rhombohedral samarium nickelate (space group R-3c) / r²SCAN / K_0: 200 GPa; vs experiment: SmNiO3 (Pnma): bulk modulus = 167 GPa (powder, synchrotron XRD in a diamond anvil cell)